Calculated properties

r2SCAN+D3(BJ) run on C₆H₄Br₂O₂Se in Pc, pressure: 1.5 GPa finished: volume per atom = 12.6 Å^3/atom; vs lab value: C6H4Br2O2Se (Pc) at ambient pressure: volume = 13.96 Å³/atom (120 K, diffraction)
PBEsol+DMFT run on MnIr₃O₈ in R3̄m, uniaxially strained by -1% along [112̄0] finished: calculated E_g = 0.00 eV
r2SCAN-L run on UPd₂Al₃ in P6/mmm (remark: not the ground state) finished: total magnetic moment per atom = 0.42 Bohr magnetons per atom
GGA-PBEsol run on MnCu₃Fe₆Al₆ in C2, -1% isotropic strain within the (010) plane finished: calculated E_g = 0.00 eV
MACE-MPA-0 (machine-learned potential) run on Ta5TiGa2C2 in Amm2 (remark: without LO-TO splitting) finished: highest phonon wavenumber at q = 0 (without LO–TO splitting) = 519 cm⁻¹
LDA run on SrPb2SnTe3S in Pm, on the lattice of CaPb2SnTe3S finished: CBM effective mass = 0.31 m₀
SG4 run on Au5In2Sn2 in P-3m1, at 0.5 GPa finished: volume per atom = 20.9 Å^3/atom
PET-OMAD-S (machine-learned potential) run on Ga₄AlP₃As₂ in Imm2 finished: lowest zone-centre optic mode frequency (negative when imaginary) = 64.29 cm⁻¹
PET-OMat-S (machine-learned potential) run on ordered RbTe₀.₇₅Se₀.₂₅ in Pm finished: lowest zone-centre optic mode frequency (negative when imaginary) = 27.53 cm⁻¹
r²SCAN run on ordered Sn₂.₅Si₀.₅N₄ in R3̄m, fixed Sn₅GeN₈ cell finished: hole effective mass (harmonic mean over directions) = 0.805 m₀
HSE06 run on NiPt₂AgAl₄ in Pmmm finished: volume per atom = 14.2 Å^3/atom
optB86b-vdW run on NaLi₂LaBi₂ in P3̄m1 (remark: doubtful: the gap is so narrow that the bands may be inverted) finished: CBM effective mass = 0.40 m₀
GGA-PBEsol run on Ba₂Rh₂Zn in R3̄m (remark: doubtful) finished: unit-cell parameter c = 28.27 Å, mean NN distance = 2.707 Å, longest Rh–neighbour distance in the first coordination sphere = 2.884 Å
GGA-PBEsol run on AuScTe₂ in I4̄2d finished: CBM effective mass = 0.64 m₀
Tersoff (force field) run on ordered Ge₀.₇₅Si₀.₂₅ in P2₁/m finished: volume per atom = 21.9 Å^3/atom
r²SCAN run on TaV2Rh3Ni6 in C2/m, +4.5% biaxial strain in the (100) plane finished: density of states within about 0.4 eV of the Fermi energy = 0.943 states/eV per atom, energy difference ΔE with respect to the unstrained lattice = 65.29 meV atom⁻¹, mean in-plane stress σ_∥ (positive = tensile) = 17.47 GPa
PBEsol+D3 run on cadmium(II) selenide in R3̄m finished: hole effective mass (harmonic mean over directions) = 0.200 m₀; vs lab value: CdSe (P63mc): hole mass = 0.6 m_e
rev-vdW-DF2 run on CsInBiH in P3m1 finished: stiffness matrix element C44 = 13.20 GPa, Voigt-Reuss-Hill Poisson ratio ν_VRH = 0.262, aggregate compressional wave velocity V_P = 2.441 km/s, transverse acoustic velocity v_T in polycrystalline form = 1.386 km/s, θ_D from elastic constants = 142.8 K
HSE06 run on TaRuCoPt in Pmmm finished: density of states within about 0.2 eV of the Fermi energy = 0.240 states/eV per atom, avg. Fermi velocity v_F = 6.878 10⁵ m/s
LDA run on manganous bromide in P4/nbm finished: CBM effective mass = 0.88 m₀
BEEF-vdW run on Sr2RuCuZn6 in C2/m, +2% biaxial strain in the (001) plane finished: density of states within about 0.2 eV of the Fermi energy = 0.436 states/eV per atom, energy difference ΔE with respect to the unstrained lattice = 2.556 meV atom⁻¹, mean in-plane stress σ_∥ (positive = tensile) = 0.844 GPa
GGA-PBEsol run on Mg3Au2Hg2Sb4 in P-3m1 finished: volume per atom = 24.4 Å^3/atom
GGA-PBEsol run on InSc3N4 in R3m, +3.6% biaxial strain in the (0001) plane, other dimensions held finished: hole effective mass (harmonic mean over directions) = 0.624 m₀, energy difference ΔE with respect to the unstrained lattice = 36.69 meV atom⁻¹, mean in-plane stress σ_∥ (positive = tensile) = 10.64 GPa
HSEsol run on In₄Al₂P₅As in P3m1, -1.6% isotropic strain within the (0001) plane finished: calculated E_g = 1.46 eV